Calculations on monoclinic Ag5NiSn2 (Pm) (-0.5% biaxial strain in the (100) plane) with DFT (PBEsol) yield a density of states within about 0.2 eV of the Fermi level of 0.373 states/eV per atom, an energy relative to the unstrained cell of 0.356 meV/atom and a mean in-plane stress, positive in tension of -0.624 GPa. With DFT (PBE), we obtain for tetragonal Li3Co4O4F3 (I4/mmm) (+1% biaxial strain in the (001) plane) a volume of 9 Å³ per atom. Calculations on monoclinic Ga3PAs2 (Cm) (+1.2% uniaxial strain along [001]) with GFN1-xTB (tight binding) yield a volume of 24 Å³ per atom. With r²SCAN+rVV10, we obtain for a two-dimensional (2D) nanosheet of HfS2 an electron affinity of 5.1 eV. With PBE+D3(BJ), we obtain for tetragonal AgO4I (I-42m) (+2% biaxial strain in the (001) plane) a computed smallest direct gap of 0.622 eV. Calculations on cubic SiC7 (P-43m) with DFT (PBE) yield a computed smallest direct gap of 2.908 eV. Calculations on trigonal NiAs2O6 (P-31m) with RPBE yield a computed band gap of 1.0 eV. Calculations on Ta2Cu (P4/mmm) with DFT (PBE) (remark: without LO-TO splitting) yield a top optical phonon of 232 cm⁻¹. With MACE-MPA-0 (machine-learned potential), we obtain for tetragonal Fe2PtNi9 (P4/mmm) (+3% biaxial strain in the (001) plane) an energy relative to the unstrained cell of 14.76 meV/atom and a mean in-plane stress, positive in tension of 6.268 GPa. Calculations on rhombohedral BaCd2V2O8 (R-3) with PBE+U yield a computed gap between filled and empty bands at the mesh's k-points, which can be wider than the band gap (0 if under 0.1 eV) of 3.07 eV. With PW91, we obtain for cubic Ag3Zn (Pm-3m) (on the lattice of Hg3Zn) (remark: doubtful) a mean Fermi velocity of 9.926 10⁵ m/s. Calculations on tetragonal Ca2PbHf3O9 (P4/mmm) (on the lattice of Sr2PbHf3O9) with HSE06@PBE yield a computed smallest direct gap of 4.284 eV. Calculations on tetragonal NbWO5 (I4mm) with PET-OMat-S (machine-learned potential) yield a volume of 19 Å³ per atom. Calculations on TaMoSe2Te2 (P3m1) with DFT (PBEsol) yield a density of states within about 0.2 eV of the Fermi level of 0.520 states/eV per atom. With DFT (PBE), we obtain for spinel MnFe2O4 (Fd-3m) a lattice constant a of 8.448 Å, a density of 5.081 g/cm³ and a mean distance to the nearest neighbour of 1.950 Å. Experimentally, it has a = 8.52 Å (spinel) and a density of 4.87 g/cm³ (spinel, X-ray density). Calculations on trigonal Mg2Cd2HgSe5 (P3m1) (+1.5% biaxial strain in the (11-20) plane) with MACE-MPA-0 (machine-learned potential) yield an energy relative to the unstrained cell of 2.542 meV/atom and a mean in-plane stress, positive in tension of 0.940 GPa. Calculations on monoclinic GaAl3N4 (Pm) (Pm order with 42% unlike pairs) with DFT (PBE) yield a volume of 11 Å³ per atom. Calculations on trigonal InAl2Sb3 (P3m1) (on the lattice of InGa2Sb3) with DFT (PBEsol) yield a computed smallest direct gap of 0.526 eV. With r²SCANh, we obtain for TiSi3O8 (Cmmm) a computed smallest direct gap of 3.198 eV. With rVV10, we obtain for α-As2Te3 a computed smallest direct gap of 0.409 eV. Experimentally, it has a band gap of 1.0 eV (298 K). Calculations on bcc V (+1% biaxial strain in the (110) plane) with r2SCAN meta-GGA yield a volume of 13 Å³ per atom. In the lab, unstrained V (Im-3m) shows a volume of 13.78 Å³/atom (diffraction). Calculations on monoclinic ZrTaMoSi6 (P2) with r²SCAN+rVV10 yield a density of states within about 0.2 eV of the Fermi level of 0.285 states/eV per atom. Calculations on rhombohedral Si2GeSn (R3m) (+2.4% uniaxial strain along [1-100]) with r2SCAN meta-GGA yield a volume of 25 Å³ per atom. Calculations on Sc2InN3 (P-3m1) (+1.2% biaxial strain in the (0001) plane) with PET-MAD-S 1.6 (machine-learned potential) yield an energy relative to the unstrained cell of 4.672 meV/atom and a mean in-plane stress, positive in tension of 5.223 GPa. With PBE+D3(BJ), we obtain for orthorhombic CaH2 (-2.4% biaxial strain in the (010) plane) (remark: doubtful) a hole mass (harmonic mean over directions) of 2.202 m_e. With optB88-vdW, we obtain for costibite CoSbS (Pmn21) (-2% biaxial strain in the (100) plane) (remark: doubtful) a density of states within about 0.2 eV of the Fermi level of 0.124 states/eV per atom. Calculations on L12-ordered PtFe3 with DFT (PBE) yield a density of states within about 0.2 eV of the Fermi level of 1.076 states/eV per atom, a mean Fermi velocity of 2.928 10⁵ m/s, a spin polarisation near the Fermi level of -63.84 % and a largest spin moment on one atom of 2.694 μB. In experiments on PtFe3 (Pm-3m), the ordered moment is 2.7 μB (for Fe). With DFT (PBE), we obtain for orthorhombic PtAgCuAl (Pmmm) (at 6 GPa) a density of states within about 0.2 eV of the Fermi level of 0.361 states/eV per atom and a mean Fermi velocity of 7.137 10⁵ m/s. Calculations on rock salt YS (Fm-3m) with DFT (PBEsol) (remark: without LO-TO splitting) yield a top optical phonon of 300 cm⁻¹. With DFT (PBEsol), we obtain for rhombohedral Ni3Fe (R-3m) a density of states within about 0.2 eV of the Fermi level of 1.218 states/eV per atom, a mean Fermi velocity of 2.681 10⁵ m/s, a spin polarisation near the Fermi level of -63.99 % and a largest spin moment on one atom of 2.370 μB. In experiments on Ni3Fe (Cu3Au type (L1_2), Pm-3m), the ordered moment is 2.97 μB (for Fe, 298 K, neutron diffraction and magnetization). With r2SCAN meta-GGA, we obtain for orthorhombic HfZr2TiSi4 (Pmm2) (at 12 GPa) a lattice constant a of 3.762 Å, a lattice constant b of 7.614 Å, a lattice constant c of 4.353 Å, a density of 6.940 g/cm³, a mean distance to the nearest neighbour of 2.663 Å and a shortest distance from Hf to its first shell of neighbours of 2.713 Å. With DFT (PBE), we obtain for AgO (P21/c) a lowest optical phonon at the zone centre (negative if imaginary) of 53.01 cm⁻¹.